HfCu4Zn (F-43m), neutral Hf vacancy, 24-atom cell by HSE06 -> density of states within about 0.4 eV of the Fermi level 0.340 states/eV per atom
La2Ir2Al3 (C2/m) by r²SCAN -> elastic Debye temperature 270.6 K
ilmenite NiTiO3 (R-3), Cd substituting for Ni, 1 in 8 by r2SCAN+rVV10 (remark: not the ground state; doubtful: it includes the strain energy of another functional's geometry) -> substitution energy 0.16 eV
tetragonal Al4 Au3 Ca2 Mg1 (P-4m2, #115), neutral magnesium on the aluminum site (site 2 of 3), 30-atom cell by r²SCAN -> mean outward shift of the defect site's first shell of neighbours 0.077 Å, largest shift of a host atom 0.086 Å
orthorhombic Ni8 Si2 Zn1 (Immm, #71), (0 0 1) surface, 5.3 Å film by PBEsol -> surface energy 2.51 J/m²
hexagonal Cd1 Cu1 Gd1 (P-62m, #189) by PBEsol -> volume 20.4 Å³ per atom
tetragonal Cu4 La5 Zn1 (P4/mmm, #123), (1 1 0) surface, 7.6 Å film by r²SCAN -> surface energy 0.87 J/m²
Ca2Pd3Bi (R-3m), Sr substituting for Ca, 25% Sr by r2SCAN+SOC -> density of states within about 0.4 eV of the Fermi level 0.435 states/eV per atom
tetragonal Cu1 F1 Se1 Sr1 (P4/nmm, #129), (1 0 0) surface, 4.0 Å film by r²SCAN -> surface energy 0.60 J/m²
trigonal Cd1 Mg1 O6 Zn4 (P3, #143), lithium-for-zinc substitution (site 1 of 2), 1 in 12 by optB88-vdW (remark: doubtful: it includes the strain energy of another functional's geometry) -> substitution energy 0.62 eV
monoclinic Se1 Sn1 Te1 (C2/m, #12), (1 0 0) surface, 17.5 Å film by PBEsol -> surface energy 0.11 J/m²
L10 CoPt (P4/mmm), Ir substituting for Pt, 6.25% Ir by TM -> density of states within about 0.4 eV of the Fermi level 1.019 states/eV per atom, spin polarisation near the Fermi level -49.45 %, net spin moment of the cell 36.5 μB, largest spin moment on one atom 1.944 μB
orthorhombic In2 O8 Sn1 Te1 (Cmmm, #65) by MACE-MPA-0 (machine-learned potential) -> volume 12.9 Å³ per atom
tetragonal Mo1 N2 W2 Zr1 (P4mm, #99), (1 1 0) surface, 8.5 Å film by optPBE-vdW -> work function 4.13 eV
orthorhombic Mo2 Ru5 W1 (Fmm2, #42), neutral boron in an interstitial position, 32-atom cell by GAM -> density of states within about 0.4 eV of the Fermi level 0.816 states/eV per atom
Ga2S3 (Cm) by PBEsol -> volume 23.5 Å³ per atom [observed: Ga2S3 (Cc): volume 21.34 Å³/atom (294 K, diffraction)]
cubic Cu1 Nb3 (Pm-3n, #223) by PET-MAD-S 1.6 (machine-learned potential) -> volume 16.6 Å³ per atom
monoclinic Mo2 V9 (C2/m, #12), (1 1 0) surface, 11.9 Å film by HISS (remark: doubtful: it includes the strain energy of another functional's geometry) -> surface energy 2.96 J/m²
monoclinic Au6 Mn2 Pd3 (C2/m, #12), (1 0 0) surface, 8.6 Å film by optPBE-vdW -> net moment 0.82 μB per atom
monoclinic S6 Sc5 Y1 (C2/m, #12), (0 1 0) surface, 5.5 Å film by HISS+SOC (remark: doubtful: it includes the strain energy of another functional's geometry) -> surface energy 1.04 J/m²
monoclinic Ir2 La4 Rh1 (C2/m, #12), (1 1 0) surface, 12.2 Å film by PBEsol -> density of states within about 0.2 eV of the Fermi level 0.694 states/eV per atom
rhombohedral Al1 Ga3 P3 Sb1 (R3m, #160), neutral antimony monovacancy, 32-atom cell, from the pure elements by rSCAN (remark: doubtful: it includes the strain energy of another functional's geometry) -> defect formation energy 2.16 eV
orthorhombic Ca5 Ge3 O1 (Fmmm, #69), gallium-for-germanium substitution (site 3 of 3), 1 in 12 by HSE06 -> density of states within about 0.4 eV of the Fermi level 0.373 states/eV per atom
tetragonal Al5 Cu4 Ni1 (P4/mmm, #123), (1 1 0) surface, 8.3 Å film by r²SCAN -> work function 4.66 eV
NaIBr2 (P63/mmc), (11-20) surface, 9.2 Å film by PBEsol -> electron affinity 4.53 eV
hexagonal Fe1 P1 Ti1 (P-62m, #189), (10-10) surface, 5.1 Å film by r²SCAN -> density of states within about 0.2 eV of the Fermi level 0.778 states/eV per atom, spin polarisation near the Fermi level -9.96 %, largest spin moment on one atom 2.762 μB
orthorhombic C2 Ge5 Si8 Sn1 (Fmm2, #42) by r²SCAN -> density of states within about 0.4 eV of the Fermi level 0.097 states/eV per atom, energy of mixing from Si4CGe3 and Si4CSn3 in the P-4m2 structure 17.98 meV/atom
orthorhombic Ba1 H4 Ni1 Sr1 (Cmcm, #63) by HSE06 -> volume 15.8 Å³ per atom
D019 Mn3Ge by PBEsol+DMFT -> largest lasting moment of a d shell in the paramagnet 3.067 μB, largest instantaneous moment of a d shell 3.357 μB
orthorhombic B6 Ge2 Ir6 Sn1 (Fmmm, #69) by PET-OMAD-S (machine-learned potential) -> energy of formation -0.13 eV per atom
tetragonal S1 Si1 U1 (P4/nmm, #129), neutral sulfur monovacancy, 24-atom cell, from the pure elements by PBEsol -> defect formation energy 4.67 eV
Be8Hf3Zr (Fmmm) by PBEsol -> density of states within about 0.4 eV of the Fermi level 0.608 states/eV per atom, shear modulus (Hill average) 103.9 GPa, Young's modulus (Hill average) 245.9 GPa, highest zone-centre vibration of the computed cell 619.5 cm⁻¹, energy of mixing from Be2Hf and Be2Zr in the P6/mmm structure 0.391 meV/atom, Poisson's ratio (Hill average) 0.183